Computed values

CoFeCaSiGe (P4mm, tetragonal) | MACE-MPA-0 (machine-learned potential) (remark: without LO-TO splitting) | highest optical phonon frequency at Γ 335 cm⁻¹
AuMn4Ta (F-43m, cubic) | r2SCAN (remark: doubtful; without LO-TO splitting) | highest optical phonon frequency at Γ 417 cm⁻¹
C6Cl2N2S4 (P2_1/c, monoclinic), under an applied pressure of 4 GPa | r²SCAN+D3(BJ) (remark: without LO-TO splitting) | highest optical phonon frequency at Γ 1582 cm⁻¹
In2Ta5C3 (R-3m, rhombohedral) | PET-OMAD-S (machine-learned potential) (remark: without LO-TO splitting) | highest optical phonon frequency at Γ 693 cm⁻¹
Ni8Co3 (C2/m, monoclinic) | EAM (force field) (remark: without LO-TO splitting) | highest optical phonon frequency at Γ 310 cm⁻¹
InLi6Ba2 (P-3m1, trigonal) | PET-OMat-S (machine-learned potential) (remark: without LO-TO splitting) | highest optical phonon frequency at Γ 293 cm⁻¹
B2 AgSc (Pm-3m), -0.5% biaxial strain in the (001) plane | PET-OMat-S (machine-learned potential) (remark: without LO-TO splitting) | highest optical phonon frequency at Γ 160 cm⁻¹
C6H2Br2N2O (P212121) | r²SCAN+D3(BJ) (remark: without LO-TO splitting) | highest optical phonon frequency at Γ 3210 cm⁻¹
Ag3ZnCu2Lu6 (I4mm, tetragonal) | SevenNet-l3i5 (machine-learned potential) (remark: without LO-TO splitting) | highest optical phonon frequency at Γ 122 cm⁻¹
C14H24N2NiO15P4 (C2/c), at 2 GPa | r²SCAN+rVV10 (remark: without LO-TO splitting) | highest optical phonon frequency at Γ 3368 cm⁻¹
InBi3STe5 (Cm) | rVV10 (remark: without LO-TO splitting) | highest optical phonon frequency at Γ 199 cm⁻¹
CaCu2Al (R-3m) | HSE12s (remark: without LO-TO splitting) | highest optical phonon frequency at Γ 311 cm⁻¹
Zn2GeO4 (R-3, rhombohedral), [0001] axis strained uniaxially by -3% | B3LYP (remark: without LO-TO splitting) | highest optical phonon frequency at Γ 798 cm⁻¹; vs observed: unstrained Zn2GeO4 (R-3): highest zone-centre phonon 802 cm⁻¹ (micro-Raman)
Rb6Bi2SC4O16 (Fd-3) | PBEsol (remark: without LO-TO splitting) | highest optical phonon frequency at Γ 1329 cm⁻¹
AlGa2As3 (C222, orthorhombic) | PBEsol (remark: without LO-TO splitting) | highest optical phonon frequency at Γ 362 cm⁻¹
NiZrSi3 (P2/m, monoclinic) | MACE-MPA-0 (machine-learned potential) (remark: without LO-TO splitting) | highest optical phonon frequency at Γ 475 cm⁻¹